Computed values

We ran MACE-MPA-0 (machine-learned potential) on the (100) surface plane of NbAsP (space group C2/m) (4.0 Å thin film) and found that its surface formation energy is 1.42 J/m^2.
When the (111) surface plane of Ag (space group Fm-3m) (4.7 Å thin film) is calculated with r2SCAN, the E_vac − EF is 4.43 eV. In the lab, the (111) surface of Ag (Fm-3m) shows a work function of 4.46 eV ((111) face).
When a two-dimensional (2D) nanosheet of InSbSeTe2 (space group R3m) (N = 2 layers) is calculated with HSE06 (remark: doubtful), the conduction band minimum below the vacuum level is 4.71 eV.
We ran optB88-vdW on a sheet of ScSbSeTe2 (space group R3m) (3 layers) (remark: doubtful) and found that its E_vac − EF is 5.86 eV.
We ran vdW-DF-cx on a neutral N-site vacancy (site 1 of 2) in β-Si3N4 (supercell size: 28 atoms) and found that its net μ_spin per cell is 1 μ_B and its maximum site-projected spin moment is 0.201 μ_B.
We ran WC on In4GaBi5 (space group I-4m2) (remark: doubtful) and found that its density of states within about 0.2 eV of the Fermi energy is 0.130 states/eV per atom.
When Cl substituting for Te in ZnTe (space group R3m) (under +2% of biaxial strain in the (111) plane, 25% Cl) is calculated with optB88-vdW (remark: doubtful), the net μ_spin per cell is 0.001 μ_B and the maximum site-projected spin moment is 0.000 μ_B.
When a neutral Cd-site vacancy in Mg3CdS4 (space group R3m) (biaxial ε∥ = -1.5% on (111), 32 atoms/cell) is calculated with LDA, the net μ_spin per cell is 2 μ_B and the maximum site-projected spin moment is 0.255 μ_B.
We ran LDA on the (110) surface of ScAlN2 (space group P4/mmm) (15.0 Å film) (remark: doubtful: it includes the strain energy of another functional's geometry) and found that its surface formation energy is 1.30 J/m^2.
When the (101) surface of Bi2O2Te (space group I4/mmm) (11.4 Å film) is calculated with PBEsol, the average nearest-neighbour interatomic distance is 2.401 Å, the extent of the slab's atomic coordinates along the surface normal is 9.694 Å and the smallest interatomic separation is 2.163 Å.
When a Sn-on-Al substitution in InAlS3 (space group R-3) (1-in-6 replacement) is calculated with PBEsol, the substitution energy E_sub is 2.46 eV.
We ran PET-OMat-S (machine-learned potential) on a neutral N-site vacancy (site 2 of 6) in InGa2Al3N6 (space group Cm) (supercell size: 36 atoms, reference: pure elements) and found that its ΔEf is 3.68 eV.
We ran PBE+D3 on a neutral O vacancy (next to 2 Al and 1 Si) in Ga2Al2SiO8 (space group C2/m) (26-atom cell, from the pure elements) (remark: doubtful: it includes the strain energy of another functional's geometry) and found that its ΔEf is 6.36 eV.
When SrHfZn2Cd2Sb4 (space group P2/m) is calculated with PBEsol, the volume is 24.7 A^3/atom.
We ran GFN1-xTB (tight binding) on Ga5AlAs5Sb (space group P3m1) and found that its Voigt–Reuss–Hill shear modulus is 24.98 GPa, its E_Hill is 65.46 GPa, its C11 is 90.83 GPa, its C12 is 47.47 GPa, its C13 is 30.37 GPa and its C33 is 120.5 GPa.
We ran LDA on a Ga-on-Si substitution in sinoite (Si2N2O) (with 8.33% gallium) (remark: doubtful) and found that its net μ_spin per cell is 0.000 μ_B and its maximum site-projected spin moment is 0.000 μ_B.
When a two-dimensional (2D) nanosheet of GeIn2Te4 (space group R3m) (1 ML) is calculated with r²SCAN+rVV10 (remark: doubtful), the E_vac − EF is 5.28 eV.
When a sheet of Hf2SSe3 (space group Pm) (3 layers) is calculated with HSE06@PBE, the conduction band minimum below the vacuum level is 4.77 eV.
We ran PET-OMat-S (machine-learned potential) on the (11-20) surface plane of GeSnC2 (space group R3m) (6.8 Å thin film) and found that its surface formation energy is 0.72 J/m^2.
We ran PBEsol on a neutral Se-site vacancy in a sheet of PtSe2 (supercell size: 36 atoms) and found that its calculated widest band gap in the vicinity of the Fermi level is 0.699 eV and its calculated highest occupied to lowest unoccupied eigenvalue gap is 0.699 eV.
When BiSb3Te6 (space group Pm) is calculated with PET-MAD-S 1.6+D3(BJ) (machine-learned potential) (remark: without LO-TO splitting), the highest phonon wavenumber at q = 0 (without LO–TO splitting) is 175 cm⁻¹.
We ran PBEsol on the (110) surface plane of anatase-type SnO2 (space group I41/amd) (7.1 Å thin film) and found that its average nearest-neighbour interatomic distance is 2.008 Å, its extent of the slab's atomic coordinates along the surface normal is 6.015 Å and its smallest interatomic separation is 1.946 Å.
We ran r2SCAN on neutral Co on the Pd site in Co3PdSi4 (space group R3) (supercell size: 32 atoms) and found that its density of states within about 0.4 eV of the Fermi energy is 0.321 states/eV per atom.
We ran LDA on the (001) surface of rock-salt LiCl (space group Fm-3m) (12.7 Å film) and found that its conduction band minimum below the vacuum level is 1.26 eV.
When the (10-10) surface plane of InSn (space group P63/mmc) (8.0 Å thin film) is calculated with r2SCAN, the E_vac − EF is 4.27 eV.
We ran PBEsol on the (11-20) surface plane of CdZnS2 (space group R3m) (7.9 Å thin film) and found that its surface formation energy is 0.41 J/m^2.
We ran PBE+rVV10L on the (001) surface plane of C49 ZrSi2 (11.0 Å thin film) and found that its calculated band gap is 0.00 eV. In experiments on bulk ZrSi2 (Cmcm), the band gap is 0 eV (metallic, no gap).
When Mg10Al3In (space group Cm) is calculated with PBE, the theoretical density is 2.371 g cm⁻³, the average nearest-neighbour interatomic distance is 2.900 Å, the lattice constant a is 15.53 Å, the b-axis lattice constant is 6.110 Å, the c lattice constant is 7.268 Å and the β angle of the conventional unit cell is 117.0 °.
We ran r2SCAN on TaNb3AsP3 (space group Pmm2) (remark: doubtful: the average over energy may be far from the value at the Fermi level itself, and can even change the other way) and found that its density of states within about 0.4 eV of the Fermi energy is 0.220 states/eV per atom.
When a sheet of BiSbS3 (space group Cm) (1 layer) is calculated with PBE+D3(BJ), the hole eff. mass (directional harmonic avg.) is 1.438 mₑ.
When the (001) surface of LiAlO2 (space group P41212) (9.4 Å film) is calculated with r2SCAN (remark: doubtful: it includes the strain energy of another functional's geometry), the surface formation energy is 1.83 J/m^2.
When the (10-10) surface plane of WZ InP (7.1 Å thin film) is calculated with PBE+D3, the valence band maximum below the vacuum level is 5.07 eV. In experiments on InP (phase not stated), the ionisation energy is 5.69 eV (photothreshold).